## D022 VAl3 (I4/mmm, #139)
DFT (PBE) results
cell volume per atom: 14.7 Å³/atom

## tetragonal Fe3MnPtNi (P4mm, #99)
PET-OMat-S (machine-learned potential) results
cell volume per atom: 11.8 Å³/atom

## rhombohedral AuSbSSe (R3m, #160), at 2 GPa
DFT (PBEsol) results
cell volume per atom: 26.6 Å³/atom

## rhombohedral Bi2Se3
PBE+D3(BJ) results
cell volume per atom: 28.2 Å³/atom
experiment: volume = 28.38 Å³/atom (diffraction)

## orthorhombic ordered ZnS0.5Se0.5 (I212121, #24)
MACE-MPA-0+D3(BJ) (machine-learned potential) results
cell volume per atom: 21.1 Å³/atom

## monoclinic LaYTa2O8 (C2, #5)
SevenNet-l3i5+D3(BJ) (machine-learned potential) results
cell volume per atom: 13.1 Å³/atom

## β-tin Si
DFT (PBE) results
cell volume per atom: 15.3 Å³/atom
experiment: Si (Fd-3m): volume = 20.02 Å³/atom (298 K, diffraction)

## GaAlAsP (Pmm2), at 3 GPa
GFN1-xTB (tight binding) results
cell volume per atom: 21.3 Å³/atom

## cubic SrPbZrTiO6 (F-43m, #216)
PET-OMat-S (machine-learned potential) results
cell volume per atom: 13.4 Å³/atom

## trigonal CoAg (P-3m1, #164)
DFT (PBE) results
cell volume per atom: 14.5 Å³/atom

## tetragonal BaTiO3 (P4mm, #99), at 8 GPa
DFT (PBEsol) results
cell volume per atom: 12.1 Å³/atom
experiment: BaTiO3 (P4mm) at ambient pressure: volume = 12.81 Å³/atom (298 K, diffraction)

## hexagonal ZnSiN2 (P-6m2, #187)
PBE+D3 results
cell volume per atom: 11.7 Å³/atom

## orthorhombic Sr2InMnO5F (Pmmm, #47)
MACE-MPA-0 (machine-learned potential) results
remark: not the ground state
cell volume per atom: 13.5 Å³/atom

## tetragonal NbW (I41/amd, #141)
PET-OMAD-S (machine-learned potential) results
cell volume per atom: 16.5 Å³/atom

## rhombohedral Li2AsBiO6 (R3, #146)
DFT (PBEsol) results
cell volume per atom: 11.0 Å³/atom

## 1T-PdSe2
rev-vdW-DF2 results
cell volume per atom: 19.9 Å³/atom
experiment: PdSe2 (Pbca): volume = 21.20 Å³/atom (diffraction)

## tetragonal CoNiCuAl (I-4m2, #119)
DFT (PBEsol) results
cell volume per atom: 11.2 Å³/atom

## η2-AlCu (C2/m, #12)
DFT (PBEsol) results
cell volume per atom: 13.7 Å³/atom
experiment: volume = 14.03 Å³/atom (diffraction)

## ferroelectric LiTaO3, -1.5% uniaxial strain along [11-20]
PET-MAD-S 1.6+D3(BJ) (machine-learned potential) results
cell volume per atom: 10.2 Å³/atom
experiment: unstrained LiTaO3 (R3c): volume = 10.56 Å³/atom (diffraction)

## hexagonal Ga6BSi2 (P-62m, #189)
DFT (PBE) results
cell volume per atom: 16.5 Å³/atom

## tetragonal NaLaTi2O6 (P4/mmm, #123)
LAK results
cell volume per atom: 12.0 Å³/atom

## monoclinic NiCoB2 (P21/m, #11), -0.5% uniaxial strain along [100]
PET-OMAD-S (machine-learned potential) results
cell volume per atom: 7.7 Å³/atom

## orthorhombic Cu2In3Sn (Amm2, #38), at 1.5 GPa
DFT (PBEsol) results
cell volume per atom: 19.8 Å³/atom

## ZrTa2 (I4/mmm), -1.5% uniaxial strain along [001]
DFT-LDA results
cell volume per atom: 18.5 Å³/atom